Mn2SiO4 (Fd-3m)
functional: rSCAN
remark: not the ground state
max. atomic spin moment m$_s$: 4.520 μ_B
expt.: Mn2SiO4 (orthorhombic, Pnma): ordered moment 5 μB (for Mn, 4.2 K)

orthorhombic Cu$_3$Rh (Cmme, #67), at 2 GPa
functional: DFT (PBE)
DOS within ~0.2 eV of E$_F$: 0.732 states/eV per atom

In4Te2SeS (P3m1), -0.5% uniaxial strain along [11-20]
functional: PET-OMat-S+D3(BJ) (machine-learned potential)
atomic volume: 31.4 Å³/atom

trigonal Al$_4$Se$_3$S (P3m1, #156), biaxially strained by +2.4% in the (0001) plane
functional: r2SCAN+D3(BJ)
electron effective mass m*: 0.46 m_e

CdSnO3 (C2/m), -2% biaxial strain in the (001) plane
functional: r2SCAN meta-GGA
unit cell dimension a: 12.03 angstrom
b lattice parameter: 3.199 angstrom
lattice constant c: 6.808 angstrom
density: 7.140 g/cc
average nearest-neighbor distance: 2.067 angstrom
shortest Sn nearest-neighbour distance: 1.984 angstrom
expt.: unstrained CdSnO3 (perovskite type, Pnma): density 7.615 g/cm³ (X-ray cell volume)

wurtzite CdSe
functional: r2SCAN meta-GGA
C$_{13}$: 37.43 GPa
C$_{33}$: 83.18 GPa
C$_{44}$: 13.03 GPa
ν (Hill average): 0.368
polycrystalline longitudinal sound velocity: 3.614 km/s
S-wave velocity of the polycrystalline material: 1.653 km/s
expt.: C13 39.26 GPa (single crystal, 300 K), C33 83.55 GPa (hexagonal, single crystal, 298 K), C44 13.17 GPa (single crystal, 298 K), Poisson's ratio 0.37, longitudinal speed of sound 3.86 km/s (300 K), transverse speed of sound 1540 m/s (hexagonal, class 6mm, piezoelectrically stiffened shear mode v4D)

hexagonal InC (P6$_3$/mmc, #194)
functional: DFT (PBEsol)
remark: without LO-TO splitting
highest phonon wavenumber at q = 0 (without LO–TO splitting): 494 cm^-1

orthorhombic Pb$_3$CdSTe$_3$ (Pmm2, #25)
functional: HSE03
calculated E$_{gap}$: 0.78 eV

hexagonal Al$_2$Co$_3$Rh$_3$ (P$\bar{6}$m2, #187)
functional: DFT-LDA
DOS within ~0.2 eV of E$_F$: 1.212 states/eV per atom
max. atomic spin moment m$_s$: 0.000 μ_B

tetragonal CdLiH$_2$ (P4/mmm, #123)
functional: vdW-DF
remark: without LO-TO splitting
highest phonon wavenumber at q = 0 (without LO–TO splitting): 1150 cm^-1

hexagonal BaS (P6$_3$/mmc, #194), optimized from the NiAs prototype
functional: DFT (PBEsol)
lowest zone-centre optic mode frequency (negative when imaginary): 49.43 cm^-1
mean high-frequency relative permittivity: 5.025
mean long-wavelength refractive index: 2.242
linear birefringence (e-ray index minus o-ray index): 0.037
expt.: BaS (Fm-3m): refractive index 2.155 (at 589 nm, 298 K); BaS (rock-salt, Fm-3m): electronic permittivity 4.5

trigonal Sn$_2$SSe$_3$ (P$\bar{3}$m1, #164), at 1.5 GPa
functional: r2SCAN+D3(BJ)
volume change: -4.561 %

MoPb2 (P6222)
functional: PET-OMAD-S (machine-learned potential)
G$_H$: 39.28 GPa
Young's modulus E in the Hill approximation: 104.3 GPa
C$_{11}$: 138.1 GPa
C$_{12}$: 65.17 GPa
C$_{13}$: 83.84 GPa
C$_{33}$: 190.4 GPa

In4GaAlP6 (Cm), +3% uniaxial strain along [100]
functional: PET-MAD-S 1.6 (machine-learned potential)
atomic volume: 24.1 Å³/atom

BiI3 (P-31m)
functional: PBE+D3(BJ)
formation energy: -0.78 eV atom⁻¹
expt.: BiI3 (R-3): formation enthalpy -151 kJ/mol (298 K)

orthorhombic Ta$_2$O$_5$ (Cmmm, #65), biaxially strained by +2% in the (100) plane
functional: GW (G₀W₀@PBE)
calculated direct band gap: 3.868 eV
expt.: unstrained Ta2O5 (Amm2): band gap 4.0 eV (powder, diffuse reflectance)